With DFT-PBE, we obtain for cubic diamond (C) (-1% biaxial strain parallel to (111)) a cell volume per atom of 5.6 Å³/atom. When unstrained C (Fd-3m) is measured, the volume is 5.67 Å³/atom (313 K, diffraction). With DFT-PBE, we obtain for CaMgB8 [Pmn21] a cell volume per atom of 9.4 Å³/atom. With GFN1-xTB (tight binding), we obtain for gamma-Si3N4 [No. 227] (+1% biaxial strain parallel to (001)) a cell volume per atom of 9.1 Å³/atom. In experiments on unstrained Si3N4 (P63/m), the volume is 10.42 Å³/atom (diffraction). Calculations on BeO [No. 136] with DFT-PBE yield a cell volume per atom of 7.3 Å³/atom. In experiments on it, the volume is 6.97 Å³/atom (diffraction). Calculations on ordered InAs0.5Sb0.5 [No. 115] with r²SCAN+D3(BJ) yield a cell volume per atom of 31.3 Å³/atom. Calculations on ordered CuSn0.5Si0.25Ge0.25O3 [No. 146] with DFT-PBE yield a cell volume per atom of 10.4 Å³/atom. Calculations on ScCu3In2O6 [No. 12] (+0.5% uniaxial strain parallel to [010]) with DFT-PBEsol yield a cell volume per atom of 13.4 Å³/atom. Calculations on Cd2Hg2SeSTe2 [Pmm2] with DFT-PBEsol yield a cell volume per atom of 30.4 Å³/atom. Calculations on Fe5CoNi2B8 [No. 6] (+2% uniaxial strain parallel to [100]) with DFT-PBEsol yield a cell volume per atom of 7.7 Å³/atom. Calculations on GaAlNSb [No. 156] with DFT-PBEsol yield a cell volume per atom of 17.4 Å³/atom. Calculations on W2CuPt [No. 25] with DFT-r2SCAN yield a cell volume per atom of 14.7 Å³/atom. With DFT-PBEsol, we obtain for Cd3BN3 [No. 123] (+2% uniaxial strain parallel to [100]) a cell volume per atom of 13.3 Å³/atom.